Computed values

tetragonal Ca₃Cu₂FeO₆ (space group P4/mmm), (001)-plane biaxial strain: +0.5% by PET-OMat-S (machine-learned potential) → energy relative to the unstrained cell 0.629 meV/atom, mean in-plane stress, positive in tension 1.650 GPa
cubic ThFe₂ (space group Fd3̄m), spin polarization neglected by LDA → density of states within about 0.2 eV of the Fermi level 1.818 states/eV per atom, energy relative to the ferromagnetic start 50.08 meV per Fe atom
tetragonal Ni₂AsBr (space group P4̄m2), +3.6% strain along [100], no Poisson relaxation by PBEsol → energy relative to the unstrained cell 7.347 meV/atom, uniaxial stress, positive in tension 3.561 GPa
rhombohedral LaRh₃ (space group R3̄m) by RPBE → volume 18.9 Å³ per atom; vs expt.: volume 18.06 Å³/atom (diffraction)
cubic Rb₃Sr (space group Pm3̄m) by PBEsol → volume 75.3 Å³ per atom
PtCo2Al6 (space group P4/mmm), at 4 GPa by PET-OMat-S (machine-learned potential) → volume 15.4 Å³ per atom
cubic CsPbCl₃, (111)-plane biaxial strain: -0.8% by PET-OMat-S (machine-learned potential) → volume 37.5 Å³ per atom; vs expt.: unstrained CsPbCl3 (Pm-3m): volume 35.22 Å³/atom (diffraction)
L10 PtPd, (001) plane strained biaxially by +1.5%, remaining dimensions unchanged by PBE+SOC → density of states within about 0.2 eV of the Fermi level 1.699 states/eV per atom, mean Fermi velocity 2.977 10⁵ m/s
ScPb2NbO6 (space group Amm2), -4.5% biaxial strain in the (100) plane, other dimensions held by PBEsol (remark: doubtful) → hole mass (harmonic mean over directions) 0.531 m_e
orthorhombic Cr₃SiO₈ (space group Pmmm), under uniaxial strain of +1.6% in the [001] direction by PBEsol → magnetic moment 0.50 μB per atom
CuPt-ordered In2PAs (space group R3m), -2% biaxial strain in the (0001) plane by MACE-MPA-0 (machine-learned potential) (remark: without LO-TO splitting) → highest zone-center phonon 296 cm⁻¹
orthorhombic GeSi₂O₆ (space group C222), under uniaxial strain of +1.6% in the [001] direction by GLLB-SC → calculated smallest direct gap 7.752 eV
cubic Cu₃Si (space group Fm3̄m) by LDA (remark: doubtful: it includes the strain energy of another functional's geometry) → formation energy -0.02 eV per atom; vs expt.: Cu3Si (phase not stated): formation enthalpy -13.6 kJ/mol
rhombohedral ordered Cd₀.₅Zn₀.₅Se₀.₅Te₀.₅ (space group R3m), (101̄0) plane strained biaxially by -3.6%, remaining dimensions unchanged by PET-OMat-S (machine-learned potential) → energy relative to the unstrained cell 26.48 meV/atom, mean in-plane stress, positive in tension -4.289 GPa
hexagonal Ca₃Ag₃P₂Sb (space group P6̄) by PBE → volume 21.9 Å³ per atom
MgCdSe2 (space group R3m), -0.5% biaxial strain in the (10-10) plane by PBE (remark: doubtful) → static dielectric constant 9.1